DFT results

Experiment gives GeTe (Fm-3m) a volume of 27.27 Å³/atom (diffraction). We ran r2SCAN+D4 on germanium(II) telluride (Pca2_1, orthorhombic) and found that its volume is 30 Å³ per atom.
We ran r2SCAN+rVV10 on the (20-21) surface of LuScSb2 (P-3m1) and found that its work function is 4.1 eV.
We ran r2SCAN (on a learned potential's structures, which DFT didn't relax again where its forces were small, with any size correction from that potential's own relaxations) on O4PaY (Fd-3m, cubic) (ion: Cu, by: interstitial, directions: 1) and found that its migration barrier for interstitial Cu along the easiest path is 2.65 eV.
We ran HSE06 on BaSeSnTe (P4/nmm, tetragonal) and found that its calculated least direct gap is 1.06 eV and its calculated band gap with spin-orbit coupling is 0.91 eV.
We ran a learned potential, on a structure that the potential relaxed and DFT didn't on Ga4O5 (P-1, triclinic) and found that its volume by a learned potential, on a structure that it relaxed and DFT didn't is 11.14 Å³ per atom, its formation energy by a learned potential, on a structure that it relaxed and DFT didn't is -1.982 eV per atom and its energy above rivals by a learned potential, on a structure that it relaxed and DFT didn't is 129 meV per atom.
When Cd5ClHS5(010) (Pmn2_1, orthorhombic) (against: Si) is calculated with band alignment (HSE06, as a correction to r2SCAN+rVV10), the barrier for electrons from silicon by HSE06 is -1.37 eV, the barrier for holes from silicon by HSE06 is 2.66 eV and the limiting barrier from silicon by HSE06 is -1.37 eV.
We ran r2SCAN on CuFeGe2O12Sr4 (P4/mmm, tetragonal) (remark: the magnetic order is undecided) and found that its largest atomic moment is 2.49 μB and its magnetisation is 0.00 T.
When NdAgTe2 (P-421m) is calculated with HSE06 (remark: 4f levels left out), the calculated band gap is 1.5 eV.
When AgBi2O6P (P2_1, monoclinic) is calculated with G0W0 with spin-orbit coupling, the calculated band gap is 3.9 eV.
When Nb3Cu2Tl2 (P4/mmm) is calculated with r2SCAN, the shear modulus is 26 GPa and the Young's modulus is 71 GPa.
We ran PBEsol on BaGeN2 (Cmce, orthorhombic) (elements: metals) and found that its energy of the cheapest swap of two unlike atoms is 6.78 eV.
We ran HSE06 with spin-orbit coupling on PdS2 (Pbca) and found that its calculated band gap is 1.2 eV.
When Bi2S2Te (R-3m, rhombohedral) is calculated with HSE06, the calculated least direct gap is 1.13 eV.
When vacancy-ordered double perovskite cesium hexachlorotellurate(IV) is calculated with derived from HSE06, and from the study of self-trapping (r2SCAN, with the carrier's self-interaction removed), the calculated band gap less the depth of the self-trapped hole's level is 2.02 eV.
When Y2ScSi2 (P4/mbm) is calculated with r2SCAN, the density is 4.15 g/cm³, the energy above competing phases is -3 meV/atom, the cohesive energy is 5.15 eV/atom and the states at Fermi level is 0.54 per eV per atom.
When AlGaSb2(112) (P-4m2, tetragonal) is calculated with RPBE, the adsorption energy of N by RPBE is 0.67 eV.
When GaNb3 (Pm-3n) is measured, the volume is 17.21 Å³/atom (diffraction). We ran r2SCAN on GaNb3 (P4/mmm, tetragonal) and found that its volume is 18 Å³ per atom.
When CdCu2S4Si(001) (I-42m, tetragonal) is calculated with r2SCAN+rVV10, the surface energy is 0.5 J/m².
We ran r2SCAN on Al2Au6Hf7N5 (Cm, monoclinic) and found that its bulk modulus is 162 GPa.
When As7HgNaO18(0001) (R3m, rhombohedral) is calculated with r2SCAN+rVV10 (remark: may be polar), the surface energy is 0.9 J/m².
When Au12Ta(310) (Im-3, cubic) is calculated with r2SCAN, the surface energy is 1.0 J/m².
We ran r2SCAN on CoGa5NiZn(111) (Pmn2_1, orthorhombic) and found that its adsorption energy of whole H2 in r2SCAN is -0.89 eV.
We ran r2SCANh on Ag23As7BInS32 (Cm, monoclinic) and found that its density is 4.86 g/cm³.
When AgCs3Te (Pnma, orthorhombic) is calculated with HSE06, the calculated least direct gap is 2.09 eV and the calculated band gap with spin-orbit coupling is 2.01 eV.
When Be6Mg6P24PbSn11 (C2, monoclinic) is calculated with r2SCANh, the calculated band gap with spin-orbit coupling is 1.60 eV, the density is 3.82 g/cm³ and the energy above competing phases is 46 meV/atom.
When Sm3Sc(HO2)(SeO4)4(OH)3·4H2O (P1, triclinic) is calculated with r2SCAN+rVV10, the depth of the self-trapped hole's level is 3.00 eV and the hole self-trapping energy is 1.48 eV.
We ran PBEsol on NO47Si15TaTi8 (P1, triclinic) and found that its net magnetic moment is 0.0 μB per atom.
Measurements on Fe3Sn (P63/mmc) find a net moment of 1.7 μB/atom (at 2 K, by SQUID magnetometry, on a single crystal). When Fe3Sn (R-3m) is calculated with r2SCAN, the net magnetic moment is 2.0 μB per atom.
We ran r2SCAN on N2Sc2Sn2Ta(0001) (P-6m2, hexagonal) and found that its surface energy is 0.6 J/m².
When Cu2Nd2O5 (Pbam, orthorhombic) is calculated with r2SCAN, the volume is 12 Å³ per atom.
When B5BaNaO9 (P2_1/c, monoclinic) is calculated with r2SCAN, the volume is 12 Å³ per atom.
We ran r2SCAN on Al7Ni6Ru2Si2 (P-31m, trigonal) and found that its net magnetic moment is 0.0 μB per atom.